Calculated properties

As measured, SnSe (Pnma) has a formation enthalpy of -91 kJ/mol (298 K, thermochemical tables). With hybrid DFT (HSE06), we obtain for SnSe [I4/mmm] (remark: doubtful: it includes the strain energy of another functional's geometry) a formation energy from the elements of -0.4 eV/atom.
Calculations on ordered Na₀.₂₅Li₀.₇₅O [P1] (P1-ordered) with TASK yield an effective mass of electrons of 1.24 m0.
With BEEF-vdW, we obtain for Eu₂CuAu₃Pb₄ [C222] a N(E) within ~0.2 eV of E_F of 0.535 states/eV per atom, a near-E_F spin polarization of 35.77 % and a maximum site-projected spin moment of 6.661 μ_B.
Calculations on Cu₆Ga [R-3m] with MACE-MPA-0 (machine-learned potential) yield a lowest optical-branch frequency at the BZ center (negative for an imaginary mode) of 87.01 cm^-1.